| compound | space group | system | measured | method | result |
|---|---|---|---|---|---|
| cubic potassium fluorosilicate | #225 | neutral interstitial hydrogen atom (H<sub>i</sub>), 36-atom simulation cell | undoped K2SiF6 (Fm-3m): optical gap = 9.6 eV (powder, 7.3 K, exciton peak in synchrotron VUV luminescence excitation spectrum) | DFT (PBEsol) | theoretical max. energy gap near E<sub>F</sub> 3.874 eV; theoretical HOMO-LUMO gap 3.874 eV |
| IrNiGaBi | Pmn21 | (100) surface, 3.9 Å film | - | r2SCAN meta-GGA | E<sub>surf</sub> 0.84 J/m2 |
| TiMoTe<sub>4</sub> (titanium molybdenum telluride) | #187 | - | - | rev-vdW-DF2 | DOS within ~0.4 eV of E<sub>F</sub> 0.427 states/eV per atom |
| germanium | #166 | neutral interstitial fluorine atom (F<sub>i</sub>), biaxial ε<sub>∥</sub> = +2% on (111), 32 atoms/cell | - | GFN1-xTB (tight binding) | theoretical HOMO-LUMO gap 0.000 eV |